DFT results

La$_2$Ni$_3$Ga$_2$ (P2$_1$/m), neutral lanthanum monovacancy (12-fold site), 28-atom cell, from the pure elements / MACE-MPA-0 (machine-learned potential) / ΔE$_f$ 2.90 eV
TaMo6 (R-3), (11-20) surface, 17.6 Å film / r²SCAN+SOC (remark: doubtful: it includes the strain energy of another functional's geometry) / surface energy per unit area 3.29 J/m2
Hf$_2$WSi$_2$ (P4/mbm) / HSE06 hybrid DFT / calculated E$_g$ 0.00 eV
KHgSe (C2/m), (001) surface, 7.2 Å film / PET-MAD-S 1.6+D3(BJ) (machine-learned potential) / surface energy per unit area 0.25 J/m2
Ni$_3$Fe(11$\bar{2}$0) slab (R$\bar{3}$m), 3.7 Å film / r2SCAN meta-GGA / surface energy per unit area 2.37 J/m2
Ca$_3$Ag$_2$ (P4/mbm) / PET-OMat-S (machine-learned potential) / lowest zone-center optical phonon frequency (negative if imaginary) 62.27 1/cm
Sc5S7 (C2/m) / DFT-LDA / D(E) averaged from about 0.4 eV below to about 0.4 eV above E$_F$ 0.260 states/eV per atom
Pt$_4$GaSn(101) slab (P4/mmm), 3.4 Å film / r2SCAN meta-GGA (remark: doubtful) / work function φ 5.09 eV
bismuth indate (Pnma), substitutional thallium on the indium site, 12.5% Tl / HSE06 hybrid DFT / calculated max. energy gap near E$_F$ 3.199 eV / calculated E$_{gap}$ (HOMO-LUMO) 3.199 eV
Rb$_2$PdO$_2$ (Immm) / MS0 (remark: doubtful: it includes the strain energy of another functional's geometry) / enthalpy of formation -1.12 eV per atom
Bi$_2$OS$_2$ (P4/nmm), substitutional carbon on the sulfur site (4-fold site), 12.5% C / r²SCAN+D3(BJ) (remark: doubtful: the moment doesn't fit the electron count, so bands are partly filled on this k-mesh) / calculated max. energy gap near E$_F$ 0.225 eV / calculated E$_{gap}$ (HOMO-LUMO) 0.000 eV [experiment: undoped Bi2OS2 (tetragonal layered, CeOBiS2 type, P4/nmm): band gap = 0.99 eV (powder, diffuse reflectance)]
LaAuPt$_2$ (Cmcm) / PET-MAD-S 1.6 (machine-learned potential) / volume per atom 20.9 Å³/atom
Ti$_4$NbC$_4$ (I4/m), substitutional nitrogen on the carbon site, 1 in 16 / HSE06 hybrid DFT (remark: doubtful: it includes the strain energy of another functional's geometry) / substitution energy E$_{sub}$ -1.86 eV
Sc$_5$Bi$_4$Se(110) slab (I4/mmm), 11.7 Å film / optPBE-vdW / D(E) averaged from about 0.2 eV below to about 0.2 eV above E$_F$ 0.313 states/eV per atom
zinc-blende MnSe (F-43m) / DFT-LDA / D(E) averaged from about 0.4 eV below to about 0.4 eV above E$_F$ 0.598 states/eV per atom / spin polarization around the Fermi energy -55.88 % / largest local magnetic moment (spin contribution) 4.187 Bohr magnetons
WMoS$_3$Se, neutral selenium monovacancy in a sheet, 36-atom cell / mTASK (remark: doubtful) / conduction band minimum below the vacuum level 4.41 eV